## hexagonal ordered Cd0.2Zn0.8S (P63mc)
r2SCAN results
ρ: 4.29 g cm⁻³
energy relative to competing phases: 23 meV per atom
energy of cohesion: 3.08 eV/atom

## hexagonal Hf5Si3 (P63/mcm)
r2SCAN results
bulk elastic modulus: 147 GPa

## K2Na2NbW3O12 (Pmm2), (100) surface
r2SCAN results
surface energy per unit area: 1.1 J/m²

## trigonal Cu18ScSr17P18 (P-3m1)
r2SCAN results
mean atomic volume: 20 Å^3/atom

## InSi6Te8 (R-3), (01-15) surface
r2SCAN+rVV10 results
surface energy per unit area: 0.2 J/m²

## monoclinic Ni7Ti3 (C2/m), sulfur in an interstitial position
r2SCAN results
remark: with the framework broken
binding energy for single-S insertion: -0.64 eV

## TmCu4Al8 (I4/mmm), (001) surface, slab: large
r2SCAN results
r²SCAN ΔE_ads(F): -1.619 eV

## Hf2CoAl3 (R-3m)
r2SCAN results
total magnetic moment per atom: 0.0 Bohr magnetons per atom

## monoclinic BaSeO3 (P21/m)
r2SCAN+U ΔSCF, scaled to measurement results
estimated lowest 4f→5d absorption energy of Ce³⁺: 3.91 eV

## monoclinic BiBaO3 (C2/m), (11-1) surface
r2SCAN results
remark: perhaps lowered by a distortion
surface energy per unit area: 0.5 J/m²

## tetragonal ZnPt6Ta (P4/mmm)
r2SCAN results
ρ: 19.38 g cm⁻³
energy relative to competing phases: -46 meV per atom
energy of cohesion: 6.09 eV/atom
N(E_F): 0.50 per eV per atom

## CS2 (Cmce), (113) surface
r2SCAN+rVV10 results
surface energy per unit area: 0.1 J/m²

## triclinic WIrSb4C6O6F26 (P1)
r2SCAN+rVV10 results
mean atomic volume: 15 Å^3/atom

## trigonal AlMn8Hf3 (P3m1)
r2SCAN results
E_f: -0.2 eV/atom

## tetragonal Zn8HgMg7Si16As32 (I-4), gap: own, wavelength: 589, thickness: 500
r2SCAN with independent particles and r2SCANh's gap, at long wavelengths results
n(0) (IPA): 3.09
zero-frequency birefringence at the independent-particle level: 0.018

## L12 Cu3Pt
r2SCAN results
E_f: -0.2 eV/atom
experiment: formation enthalpy -43.19 kJ/mol (powder, direct synthesis calorimetry)